Computed values

TbB4 [P4/mbm, no. 127] by HSE06+D3 => formation energy -0.71 eV atom⁻¹
cubic SrTiO3 [Pm-3m, no. 221] by PBEsol => compression modulus 186 GPa; vs experiment: bulk modulus = 176 GPa (tausonite, powder, isothermal, static compression)
α-SnSe [Pnma] by revPBE => theoretical minimum direct band gap 1.10 eV; vs experiment: smallest direct gap = 1.3 eV
zinc-blende CuBr by PBE+D3 => TO phonon wavenumber at the Brillouin zone centre 140 1/cm; vs experiment: zone-centre TO phonon = 127 cm⁻¹
C14 Laves phase NbFe2 by r2SCANh => net spin moment 1.58 μB/atom
zinc-blende ZnS [F-43m, no. 216] by MACE-MPA-0 (a learned potential that was trained on PBE), at its own relaxed structure and not DFT's => formation energy -0.81 eV atom⁻¹; vs experiment: formation enthalpy = -206.1 kJ/mol
KZn4(BO3)3 [P2/c, no. 13] by HSE06+D3 => lattice constant a 6.839 Å, lattice parameter b 4.973 Å, unit-cell edge length c 12.452 Å, unit cell parameter beta 92.53 °
wolframite-type MgWO4 [P2/c, no. 13] by revPBE => lattice constant a 4.778 Å, lattice parameter b 5.812 Å, unit-cell edge length c 5.000 Å, unit cell parameter beta 90.78 °; vs experiment: a = 4.689, b = 5.675, c = 4.929 Å (on the paper's own axes)
hexagonal Ni2P by vdW-DF-cx => formation energy -0.52 eV atom⁻¹; vs experiment: formation enthalpy = -0.6388 eV/atom (hexagonal, 298 K)
δ-MoN [P63mc, no. 186] by revPBE => spin magnetic moment μS on the molybdenum atom 0.00 μ_B
Heusler LiPd2Ge [Fm-3m] by HSE06+D3 => lattice constant a 5.906 Å; vs experiment: a = 6.01 Å (Heusler (L2_1A type), X-ray diffraction)
Nb3Se5Cl7 [P21/m, no. 11] by LAK => formation energy -1.27 eV atom⁻¹
MnGa4 [Im-3m] by r2SCAN+rVV10 => mean atomic volume 17.1 Å^3/atom
Sm-211 (BaSm2CuO5) by PBE0 => lattice constant a 12.362 Å, lattice parameter b 5.747 Å, unit-cell edge length c 7.305 Å; vs experiment: a = 12.405, b = 5.744, c = 7.283 Å (diffraction, on the paper's own axes)
pyrochlore La2Hf2O7 by HSE06+D3 => lattice constant a 10.685 Å; vs experiment: a = 10.77 Å (pyrochlore)
fluorite-type SrCl2 [Fm-3m] by AM05 => TO phonon wavenumber at the Brillouin zone centre 129 1/cm; vs experiment: zone-centre TO phonon = 147 cm⁻¹ (fluorite)